DFT results

According to GGA-PBE, PtCoOSe (R3m) (-2.4% biaxial strain in the (10-10) plane) has a lattice constant c of 19.52 Å, a density of 10.37 g/cm³, a mean distance to the nearest neighbour of 2.051 Å, a shortest distance from O to its first shell of neighbours of 1.972 Å, a longest distance from O to its first shell of neighbours of 2.059 Å and a strain normal to the (10-10) plane of 3.166 %.
According to LDA, Sr2NbTiO6 (P4/mmm) (+4.5% biaxial strain in the (100) plane) has a lattice constant c of 8.204 Å, a density of 5.266 g/cm³, a mean distance to the nearest neighbour of 2.133 Å, a shortest distance from O to its first shell of neighbours of 1.927 Å, a longest distance from O to its first shell of neighbours of 2.054 Å and a strain normal to the (100) plane of -1.965 %.
According to GGA-PBEsol, CdIn2Se4 (P-42m) (-1.2% uniaxial strain along [100]) has a lattice constant c of 5.942 Å, a density of 5.532 g/cm³, a mean distance to the nearest neighbour of 2.611 Å, a shortest distance from Cd to its first shell of neighbours of 2.639 Å, a longest distance from Cd to its first shell of neighbours of 2.639 Å and a mean transverse strain of 0.486 %. In experiments on unstrained CdIn2Se4 (tetragonal pseudocubic, P-42m), the density is 5.54 g/cm³. In experiments on unstrained CdIn2Se4 (α, P-42m), a = 5.81, c = 5.81 Å (300 K).
At the GGA-PBE level, Pt3Cd3Ga2 (Pmm2) (+0.8% uniaxial strain along [001]) (remark: doubtful) shows a lattice constant c of 4.904 Å.
At the GGA-PBE level, InGaY2N4 (P-42m) (-1.5% biaxial strain in the (100) plane) shows a lattice constant c of 4.887 Å, a density of 5.467 g/cm³, a mean distance to the nearest neighbour of 2.105 Å, a shortest distance from Y to its first shell of neighbours of 2.239 Å, a longest distance from Y to its first shell of neighbours of 2.240 Å and a strain normal to the (100) plane of 2.008 %.
At the LDA level, Sr2TiMnO6 (P4/mmm) (+2% uniaxial strain along [100]) (remark: not the ground state) shows a lattice constant c of 7.535 Å, a density of 5.578 g/cm³, a mean distance to the nearest neighbour of 2.038 Å, a shortest distance from Ti to its first shell of neighbours of 1.899 Å, a longest distance from Ti to its first shell of neighbours of 1.946 Å and a mean transverse strain of -0.451 %.
According to r²SCAN, YNi4B (P6/mmm) (+2.4% biaxial strain in the (10-10) plane) has a lattice constant c of 7.048 Å, a density of 7.388 g/cm³, a mean distance to the nearest neighbour of 2.245 Å, a shortest distance from B to its first shell of neighbours of 2.028 Å, a longest distance from B to its first shell of neighbours of 2.057 Å and a strain normal to the (10-10) plane of -1.786 %.
At the r²SCAN level, TaP (I41md) (-1.6% uniaxial strain along [100]) shows a lattice constant c of 11.47 Å, a density of 11.23 g/cm³, a mean distance to the nearest neighbour of 2.522 Å, a shortest distance from Ta to its first shell of neighbours of 2.518 Å, a longest distance from Ta to its first shell of neighbours of 2.529 Å and a mean transverse strain of 0.510 %. In the lab, unstrained TaP (I41md) shows a density of 11.1 g/cm³. In the lab, unstrained TaP (body-centred tetragonal, non-centrosymmetric, I41md) shows a = 3.32, c = 11.34 Å (single crystal, 300 K, x-ray diffraction).
At the LDA level, HfZr2S6 (P-3m1) (-1.2% biaxial strain in the (10-10) plane) shows a lattice constant c of 8.468 Å, a density of 5.815 g/cm³, a mean distance to the nearest neighbour of 2.505 Å, a shortest distance from Hf to its first shell of neighbours of 2.488 Å, a longest distance from Hf to its first shell of neighbours of 2.725 Å and a strain normal to the (10-10) plane of 0.744 %.
According to GGA-PBEsol, RuIr (P-6m2) (+1% biaxial strain in the (10-10) plane) has a lattice constant c of 4.350 Å, a density of 17.56 g/cm³, a mean distance to the nearest neighbour of 2.675 Å, a shortest distance from Ir to its first shell of neighbours of 2.675 Å, a longest distance from Ir to its first shell of neighbours of 2.735 Å and a strain normal to the (10-10) plane of -0.612 %.
At the GGA-PBE level, SrCaCu2Se4 (P4/mmm) (-2.25% biaxial strain in the (100) plane) shows a lattice constant c of 7.978 Å, a density of 4.998 g/cm³, a mean distance to the nearest neighbour of 2.617 Å, a shortest distance from Ca to its first shell of neighbours of 3.050 Å, a longest distance from Ca to its first shell of neighbours of 3.141 Å and a strain normal to the (100) plane of 1.376 %.
According to LDA, Fe2Co2Pd (I4mm) (+2.25% biaxial strain in the (100) plane) has a lattice constant c of 15.91 Å, a density of 9.620 g/cm³, a mean distance to the nearest neighbour of 2.433 Å, a shortest distance from Co to its first shell of neighbours of 2.356 Å, a longest distance from Co to its first shell of neighbours of 2.824 Å and a strain normal to the (100) plane of -2.173 %.
At the LDA level, WTi3O8 (Cm) (-2.4% biaxial strain in the (001) plane) (remark: doubtful: the cell's symmetry or starting geometry may have kept it from a lower structure) shows a lattice constant c of 7.801 Å, a density of 5.766 g/cm³, a mean distance to the nearest neighbour of 1.922 Å, a shortest distance from O to its first shell of neighbours of 1.890 Å, a longest distance from O to its first shell of neighbours of 2.181 Å and a strain normal to the (001) plane of 4.397 %.
At the GGA-PBEsol level, Zn2Al2O5 (P6_3/mmc) (-1% biaxial strain in the (10-10) plane) shows a lattice constant c of 22.09 Å, a density of 4.819 g/cm³, a mean distance to the nearest neighbour of 1.905 Å, a shortest distance from Zn to its first shell of neighbours of 1.933 Å, a longest distance from Zn to its first shell of neighbours of 1.956 Å and a strain normal to the (10-10) plane of 1.090 %.
At the GGA-PBEsol level, VMnAs (P4/nmm) (+1.5% biaxial strain in the (100) plane) shows a lattice constant c of 6.453 Å. As measured, unstrained VMnAs (P4/nmm) has a = 3.722, c = 6.483 Å (diffraction).
At the GGA-PBE level, Fe2Co3Ag3 (P4mm) (+1.2% uniaxial strain along [100]) shows a lattice constant c of 7.229 Å, a density of 9.114 g/cm³, a mean distance to the nearest neighbour of 2.535 Å, a shortest distance from Co to its first shell of neighbours of 2.398 Å, a longest distance from Co to its first shell of neighbours of 2.777 Å and a mean transverse strain of -0.470 %.
At the GGA-PBE level, Cu6SeO5 (P3m1) (at 1.5 GPa) (remark: doubtful) shows a lattice constant c of 16.94 Å.
According to GGA-PBEsol, LiNiSeTe (R3m) (at 12 GPa) (remark: doubtful) has a lattice constant c of 16.89 Å.
According to GGA-PBEsol, ordered Si0.5Ge0.5 (R-3m) (+3% uniaxial strain along [11-20]) has a lattice constant c of 19.17 Å, a density of 3.833 g/cm³, a mean distance to the nearest neighbour of 2.398 Å, a shortest distance from Ge to its first shell of neighbours of 2.409 Å, a longest distance from Ge to its first shell of neighbours of 2.451 Å and a mean transverse strain of -0.641 %.
According to GGA-PBEsol, GaVS4 (Cmmm) (remark: doubtful) has a lattice constant c of 3.381 Å and a shortest distance from Ga to its first shell of neighbours of 2.323 Å.
At the GGA-PBE level, Ir2ZnSi2 (P-3m1) (remark: doubtful) shows a lattice constant c of 5.455 Å.
According to GGA-PBE, In4Sn (C2/m) (-1.5% biaxial strain in the (001) plane) (remark: doubtful) has a lattice constant c of 13.89 Å, a longest distance from In to its first shell of neighbours of 3.605 Å and a strain normal to the (001) plane of 1.504 %.
At the LDA level, CdZnSeTe (R3m) (+1.2% biaxial strain in the (10-10) plane) shows a lattice constant c of 21.30 Å, a density of 5.837 g/cm³, a mean distance to the nearest neighbour of 2.557 Å, a shortest distance from Zn to its first shell of neighbours of 2.513 Å, a longest distance from Zn to its first shell of neighbours of 2.604 Å and a strain normal to the (10-10) plane of -1.206 %.
At the GGA-PBEsol level, Cs4RhAgC4 (P-3m1) (remark: doubtful) shows a lattice constant c of 10.51 Å and a mean distance from the Ag site to its 2 nearest neighbours of 2.007 Å.